{"compound": "C", "space_group": "I4/mmm, No. 139", "method": "rVV10", "calculated electronic band gap [eV]": 0.00, "lab value": "C (diamond, Fd-3m): band gap 5.47 eV"}
{"compound": "HfTaNb₂Ni₄Si₈", "space_group": "I4mm, No. 107", "system": "AFM stacking of FM (101) layers", "method": "GGA-PBEsol", "near-Fermi-level density of states (DOS, window half-width ≈ 0.4 eV) [states/eV per atom]": 0.583, "highest spin moment of any atom [μ_B]": 0.000, "total energy minus that of the run with ferromagnetic starting moments [meV per Ni atom]": 0.14}
{"compound": "Ni9AlSn2", "space_group": "P4/mmm", "method": "MACE-MPA-0 (machine-learned potential)", "lowest Γ-point phonon frequency excluding acoustic modes (imaginary reported as negative) [cm⁻¹]": 90.14}
{"compound": "SnC₂N₂Se₂", "space_group": "P-1, No. 2", "system": "1 GPa", "method": "rev-vdW-DF2", "remark": "doubtful", "CBM effective mass [m0]": 1.28}
{"compound": "RuPt₅", "space_group": "C2/m, No. 12", "system": "16 GPa", "method": "r²SCAN", "average volume per atom [Å^3/atom]": 14.3}
{"compound": "KZnCoH₆", "space_group": "P312, No. 149", "method": "HSE", "calculated electronic band gap [eV]": 3.06}
{"compound": "MnZnF₄", "space_group": "P-1, No. 2", "method": "HSE", "remark": "not the ground state", "heat of formation [eV atom⁻¹]": -2.70}
{"compound": "CsH5P2O8", "space_group": "P-1", "system": "+3% biaxial strain in the (100) plane", "method": "r²SCAN", "calculated min. direct gap [eV]": 6.348}